Computed values

With Boltzmann equation in r2SCAN+U, we obtain for hexagonal BaSr3Mn4O12 in P-6m2, hexagonal a proportion of κ_lat due to intermode phonon tunnelling at 300 K (Boltzmann transport, r²SCAN+U) of 17.84 % and a mean phonon Γ/ω at 300 K (r2SCAN+U BTE) of 2.43 %.

With Boltzmann equation in r2SCAN+U, we obtain for Sr2NiUO6 in P21/c a proportion of κ_lat due to intermode phonon tunnelling at 300 K (Boltzmann transport, r²SCAN+U) of 13.26 % and a mean phonon Γ/ω at 300 K (r2SCAN+U BTE) of 3.16 %.

With Boltzmann equation in r2SCAN+U, we obtain for monoclinic VSiO3 in C2/c, monoclinic a proportion of κ_lat due to intermode phonon tunnelling at 300 K (Boltzmann transport, r²SCAN+U) of 2.00 % and a mean phonon Γ/ω at 300 K (r2SCAN+U BTE) of 0.70 %.

With Boltzmann equation in r2SCAN+U, we obtain for LTT La2NiO4 a proportion of κ_lat due to intermode phonon tunnelling at 300 K (Boltzmann transport, r²SCAN+U) of 24.76 % and a mean phonon Γ/ω at 300 K (r2SCAN+U BTE) of 5.01 %.

Calculations on spinel magnesium chromite with Boltzmann equation in r2SCAN+U yield a proportion of κ_lat due to intermode phonon tunnelling at 300 K (Boltzmann transport, r²SCAN+U) of 1.00 % and a mean phonon Γ/ω at 300 K (r2SCAN+U BTE) of 0.40 %.

With Boltzmann equation in r2SCAN+U, we obtain for monoclinic Li2Ni3AlO6 in C2, monoclinic a proportion of κ_lat due to intermode phonon tunnelling at 300 K (Boltzmann transport, r²SCAN+U) of 5.00 % and a r2SCAN+U average phonon linewidth-to-frequency ratio at 300 K of 1.8 %.

With Boltzmann equation in r2SCAN+U, we obtain for orthorhombic MnGa2O4 (manganese gallium oxide) in Imma, orthorhombic a proportion of κ_lat due to intermode phonon tunnelling at 300 K (Boltzmann transport, r²SCAN+U) of 2.82 % and a mean phonon Γ/ω at 300 K (r2SCAN+U BTE) of 1.91 %.

With Boltzmann equation in r2SCAN+U, we obtain for triclinic GdCuW2O8 in P-1, triclinic a proportion of κ_lat due to intermode phonon tunnelling at 300 K (Boltzmann transport, r²SCAN+U) of 32.84 % and a mean phonon Γ/ω at 300 K (r2SCAN+U BTE) of 5.24 %.

Calculations on rhombohedral NiGeO3 in R3c, rhombohedral with Boltzmann equation in r2SCAN+U yield a proportion of κ_lat due to intermode phonon tunnelling at 300 K (Boltzmann transport, r²SCAN+U) of 2.20 % and a mean phonon Γ/ω at 300 K (r2SCAN+U BTE) of 1.33 %.

With Boltzmann equation in r2SCAN+U, we obtain for cubic Cu6CrO8 in Fm-3m, cubic a proportion of κ_lat due to intermode phonon tunnelling at 300 K (Boltzmann transport, r²SCAN+U) of 2.59 % and a mean phonon Γ/ω at 300 K (r2SCAN+U BTE) of 1.37 %.

Calculations on NiAs2O6 in P-31m with Boltzmann equation in r2SCAN+U yield a proportion of κ_lat due to intermode phonon tunnelling at 300 K (Boltzmann transport, r²SCAN+U) of 1.06 % and a mean phonon Γ/ω at 300 K (r2SCAN+U BTE) of 0.83 %.

Calculations on monoclinic Sr2CuAs2O8 in C2/m, monoclinic with Boltzmann equation in r2SCAN+U yield a proportion of κ_lat due to intermode phonon tunnelling at 300 K (Boltzmann transport, r²SCAN+U) of 6.00 % and a mean phonon Γ/ω at 300 K (r2SCAN+U BTE) of 2.40 %.

With Boltzmann equation in r2SCAN+U, we obtain for rhombohedral TiVO3 in R3c, rhombohedral a proportion of κ_lat due to intermode phonon tunnelling at 300 K (Boltzmann transport, r²SCAN+U) of 2.38 % and a mean phonon Γ/ω at 300 K (r2SCAN+U BTE) of 1.27 %.

With Boltzmann equation in r2SCAN+U, we obtain for fingerite (Cu11V6O26) a proportion of κ_lat due to intermode phonon tunnelling at 300 K (Boltzmann transport, r²SCAN+U) of 32.90 % and a mean phonon Γ/ω at 300 K (r2SCAN+U BTE) of 3.86 %.

Calculations on monoclinic Gd2MoO6 with Boltzmann equation in r2SCAN+U yield a proportion of κ_lat due to intermode phonon tunnelling at 300 K (Boltzmann transport, r²SCAN+U) of 19.62 % and a mean phonon Γ/ω at 300 K (r2SCAN+U BTE) of 2.44 %.

Calculations on quadruple perovskite YCu3Cr4O12 with Boltzmann equation in r2SCAN+U yield a proportion of κ_lat due to intermode phonon tunnelling at 300 K (Boltzmann transport, r²SCAN+U) of 8.83 % and a mean phonon Γ/ω at 300 K (r2SCAN+U BTE) of 1.49 %.

Calculations on monoclinic Sr2Mn(CO3)F5 in P21/c, monoclinic with Boltzmann equation in r2SCAN+U yield a proportion of κ_lat due to intermode phonon tunnelling at 300 K (Boltzmann transport, r²SCAN+U) of 49.05 % and a r2SCAN+U average phonon linewidth-to-frequency ratio at 300 K of 6.2 %.

Calculations on MnSnF6 in R-3 with Boltzmann equation in r2SCAN+U yield a proportion of κ_lat due to intermode phonon tunnelling at 300 K (Boltzmann transport, r²SCAN+U) of 10.15 % and a r2SCAN+U average phonon linewidth-to-frequency ratio at 300 K of 4.0 %.

Calculations on α-MnMoO4-type CrVO4 in C2/m with Boltzmann equation in r2SCAN+U yield a proportion of κ_lat due to intermode phonon tunnelling at 300 K (Boltzmann transport, r²SCAN+U) of 5.77 % and a r2SCAN+U average phonon linewidth-to-frequency ratio at 300 K of 1.3 %.

With Boltzmann equation in r2SCAN+U, we obtain for orthorhombic LiNiAsO4 in Imma, orthorhombic a proportion of κ_lat due to intermode phonon tunnelling at 300 K (Boltzmann transport, r²SCAN+U) of 3.94 % and a mean phonon Γ/ω at 300 K (r2SCAN+U BTE) of 1.83 %.

In the lab, ZnGa2O4 (Fd-3m) shows a thermal conductivity of 22.9 W/(m K) (single crystal, 295 K, 2-omega method). With Boltzmann equation in r2SCAN+U, we obtain for orthorhombic ZnGa2O4 (zinc gallium oxide) in Imma, orthorhombic a proportion of κ_lat due to intermode phonon tunnelling at 300 K (Boltzmann transport, r²SCAN+U) of 2.47 %, a lattice thermal conductivity anisotropy κ_max/κ_min at 300 K (r2SCAN+U, BTE) of 1.08, a r2SCAN+U BTE phonon thermal conductivity κph in the direction of poorest heat conduction at 300 K of 18.84 W m⁻¹ K⁻¹, a mean phonon Γ/ω at 300 K (r2SCAN+U BTE) of 1.71 % and a r2SCAN+U direction-averaged lattice thermal conductivity κL at 300 K of 19.81 W m⁻¹ K⁻¹.

Calculations on trirutile LiFe2F6 in P42nm, tetragonal with Boltzmann equation in r2SCAN+U yield a proportion of κ_lat due to intermode phonon tunnelling at 300 K (Boltzmann transport, r²SCAN+U) of 16.18 % and a r2SCAN+U average phonon linewidth-to-frequency ratio at 300 K of 3.8 %.

With Boltzmann equation in r2SCAN+U, we obtain for Cu2FeO4 in Imma a proportion of κ_lat due to intermode phonon tunnelling at 300 K (Boltzmann transport, r²SCAN+U) of 12.99 % and a r2SCAN+U average phonon linewidth-to-frequency ratio at 300 K of 3.0 %.

Calculations on triclinic Sr12Fe8O27 in P-1, triclinic with Boltzmann equation in r2SCAN+U yield a proportion of κ_lat due to intermode phonon tunnelling at 300 K (Boltzmann transport, r²SCAN+U) of 21.83 % and a mean phonon Γ/ω at 300 K (r2SCAN+U BTE) of 2.88 %.